DFT results

compound  space group  case  method  remark  top zone-centre optical mode [cm⁻¹]  observed
TiHfCN  P4/mmm  +1.6% uniaxial strain along [001]  DFT (PBEsol)  without LO-TO splitting  622  -
cubic HfTa2  Fd-3m, no. 227  -  DFT (PBE)  without LO-TO splitting  227  -
orthorhombic Al2Ni  Immm, no. 71  -  DFT (PBEsol)  without LO-TO splitting  461  -
Fe3B  Cmcm  -  PET-OMat-S (machine-learned potential)  without LO-TO splitting  586  -
tetragonal Hg2SeTe  P-4m2, no. 115  -  MACE-MPA-0 (machine-learned potential)  without LO-TO splitting  128  -
β-NaS  P63/mmc  +1% uniaxial strain along [0001], other dimensions held  DFT (PBE)  without LO-TO splitting  431  unstrained NaS (P63/mmc): highest zone-centre phonon 450 cm⁻¹ (powder, Raman)
gallium(III) arsenide  -  [110], [001] shear strain component = +2.25%  MACE-MPA-0 (machine-learned potential)  without LO-TO splitting  249  unstrained GaAs (F-43m): highest zone-centre phonon 269.1 cm⁻¹ (polycrystal, 295 K, micro-Raman)
tetragonal GeSi2Sn  P-4m2, no. 115  biaxially strained by +0.5% in the (110) plane  PET-MAD-S 1.6 (machine-learned potential)  without LO-TO splitting  376  -
cubic BiRuY  F-43m, no. 216  -  vdW-DF2  without LO-TO splitting  132  -
Ag2Ga2TeSe3  Fmm2  -  MACE-MPA-0 (machine-learned potential)  without LO-TO splitting  217  -
tetragonal BaCa2PbSe  P4/mmm, no. 123  -  DFT (PBE)  without LO-TO splitting  271  -
orthorhombic AlAsPSb  Pmn2_1, no. 31  -  PET-OMat-S (machine-learned potential)  without LO-TO splitting  437  -
trigonal Al2InN4Sc  P3m1, no. 156  -  r2SCAN meta-GGA  without LO-TO splitting  777  -
Li2NbBiO6  R3  -  PET-OMAD-S+D3(BJ) (machine-learned potential)  without LO-TO splitting  714  -
TiSnS4  P-3m1  -  PBE+D3(BJ)  without LO-TO splitting  373  -
trigonal CdS2Zn  P3m1, no. 156  -  PET-OMat-S (machine-learned potential)  without LO-TO splitting  309  -
tellurium-I  -  +3% equibiaxial strain in (0001), other strain components zero  PET-OMat-S+D3(BJ) (machine-learned potential)  without LO-TO splitting  133  unstrained Te (P3221): highest zone-centre phonon 141 cm⁻¹ (Raman at room temperature)
tetragonal gallium orthophosphate  I-4, no. 82  -  DFT (PBE)  without LO-TO splitting  1007  -
orthorhombic CdHgSe3Zn  Imm2, no. 44  -  Stillinger-Weber (force field)  without LO-TO splitting  307  -
2H-aluminium phosphide  -  biaxially strained by +1% in the (0001) plane  GFN1-xTB (tight binding)  without LO-TO splitting  359  -
monoclinic InO7ScSi2  C2, no. 5  -  DFT (PBE)  without LO-TO splitting  1100  -
wurtzite aluminum antimonide  -  [0001] axis strained uniaxially by -2.25%  PET-OMat-S (machine-learned potential)  without LO-TO splitting  318  unstrained AlSb (F-43m): highest zone-centre phonon 319 cm⁻¹ (infrared reststrahlen reflectivity)
cuprous bromide-V  -  at p = 4 GPa  DFT (PBE)  without LO-TO splitting  213  CuBr (F-43m) at ambient pressure: highest zone-centre phonon 135 cm⁻¹ (77 K, inelastic neutron scattering)
cubic AlAuGa  F-43m, no. 216  -  r2SCAN meta-GGA  without LO-TO splitting  233  -
orthorhombic Ba2BiO6Ta  Amm2, no. 38  -  MACE-MPA-0 (machine-learned potential)  without LO-TO splitting  748  -
2H-tungsten diselenide  P6_3/mmc, no. 194  biaxially strained by -3.6% in the (0001) plane  DFT-LDA  without LO-TO splitting  319  unstrained WSe2 (P63/mmc): highest zone-centre phonon 310 cm⁻¹ (resonant Raman scattering)
monoclinic C4Ta3V  P2_1/m, no. 11  -  PET-OMAD-S (machine-learned potential)  without LO-TO splitting  729  -
indium(III) phosphide  -  [110] axis strained uniaxially by -1%  GFN1-xTB (tight binding)  without LO-TO splitting  335  unstrained InP (zinc blende (B3), F-43m): highest zone-centre phonon 306.9 cm⁻¹ (confocal micro-Raman)
monoclinic B2N5Sc3  C2/m, no. 12  -  PET-OMAD-S (machine-learned potential)  without LO-TO splitting  937  -
TiBiFe2O6  R3  -  SevenNet-0 (machine-learned potential)  not the ground state; without LO-TO splitting  579  -
monoclinic GeSi  Cm, no. 8  -  GFN1-xTB (tight binding)  without LO-TO splitting  435  Si0.5Ge0.5 (diamond-type random alloy, Fd-3m): highest zone-centre phonon 490 cm⁻¹ (film, 300 K, Raman scattering)
monoclinic LaLi6Sb4Y  P2/m, no. 10  -  SevenNet-0+D3(BJ) (machine-learned potential)  without LO-TO splitting  346  -